Computed values

WC run on K6AsBi (P-6m2), -1% biaxial strain in the (10-10) plane finished: elastic strain energy = 0.697 meV/atom, average in-plane stress (tensile positive) = -0.282 GPa
GW (G0W0@r2SCAN) run on C10HgMn2O10 (P-1), +1.5% biaxial strain in the (010) plane finished: calculated VBM–CBM gap = 4.6 eV
PBEsol run on ordered Cs0.5Rb0.5NaCdO2 (C2), +2.4% biaxial strain in the (001) plane finished: volume = 19 Å³ per atom
rev-vdW-DF2 run on HfZr2S5Te (P1), -1% biaxial strain in the (001) plane (remark: doubtful) finished: CBM effective mass = 0.49 mₑ
r2SCAN run on RbMgP (P4/nmm) finished: harmonic average of the effective mass of holes over crystal directions = 0.766 mₑ, G_Hill = 19.82 GPa, polycrystalline Young's modulus (Hill) = 48.43 GPa, elastic stiffness constant C11 = 75.95 GPa, elastic stiffness constant C12 = 9.24 GPa
LDA run on ordered PbS0.5Te0.5 (P4/mmm) (remark: doubtful: it includes the strain energy of another functional's geometry) finished: heat of formation = -0.4 eV atom⁻¹
rev-vdW-DF2 run on skippenite (Bi2Se2Te) (R-3m), +3.6% uniaxial strain along [0001] finished: median energy of optical excitations = 2.086 eV, elastic strain energy = 3.198 meV/atom, uniaxial stress (+ tensile, − compressive) = 0.869 GPa
LDA run on Ga3AlNAs3 (R3m) finished: DOS within ~0.2 eV of E_F = 0.078 states/eV per atom
PET-OMat-S (machine-learned potential) run on Sc2GeO4 (Fd-3m) finished: volume = 13 Å³ per atom
PBE0-1/3 run on PuF3 (P63/mmc) finished: largest local magnetic moment (spin contribution) = 4.972 Bohr magnetons
PET-OMat-S (machine-learned potential) run on In7P2As3Sb2 (Cm) finished: volume = 31 Å³ per atom
PET-OMat-S (machine-learned potential) run on Ta8Co2AlGa (P422), -3% biaxial strain in the (001) plane, other dimensions held finished: elastic strain energy = 44.38 meV/atom, average in-plane stress (tensile positive) = -15.52 GPa
PBEsol run on RhCo3Ni2 (Amm2) finished: d_max from Ni to its first coordination shell = 2.599 angstrom
HSE06 run on RhPtNiGa (F-43m), +2.25% biaxial strain in the (110) plane finished: magnetic moment = 0.3 μB/atom
LDA run on C6H11NO5 (P1) finished: volume = 7 Å³ per atom; vs observed: volume 8.15 Å³/atom (150 K, diffraction)
r2SCAN run on W5Al2C3 (R-3m), at 10 GPa finished: unit-cell parameter a = 2.982 angstrom, unit-cell parameter c = 47.94 angstrom, density = 13.62 g/cm³, ⟨d_NN⟩ = 2.230 angstrom, shortest W–neighbor distance in the first coordination shell = 2.088 angstrom, d_max from W to its first coordination shell = 2.162 angstrom
PBEsol run on Cd3BeS2Te2 (Pm) finished: volume = 26 Å³ per atom
PET-OMat-S (machine-learned potential) run on Ti3NbCo4 (R-3m) finished: lowest ω_opt(Γ) (< 0 if imaginary) = 89.12 1/cm
TASK run on RbYBiH (R3m) finished: calculated minimum direct band gap = 2.904 eV
HSE06 run on orthorhombic TiPd martensite, -1.2% uniaxial strain along [100] finished: DOS within ~0.2 eV of E_F = 0.746 states/eV per atom, mean Fermi velocity ⟨v_F⟩ = 3.889 10⁵ m/s, elastic strain energy = 1.218 meV/atom, uniaxial stress (+ tensile, − compressive) = -2.133 GPa
LDA run on Pb2SnS3 (Pmmn), -0.5% biaxial strain in the (001) plane finished: volume = 25 Å³ per atom
HSE06 run on MgIn2P2 (P63/mmc) finished: calculated VBM–CBM gap = 0.0 eV
r2SCAN run on wurtzite MgO (P63mc) finished: calculated minimum direct band gap = 4.232 eV; vs observed: MgO (rock salt, Fm-3m): band gap 7.83 eV
PET-OMat-S (machine-learned potential) run on NiGaSe2 (P-4m2) finished: lowest ω_opt(Γ) (< 0 if imaginary) = 70.29 1/cm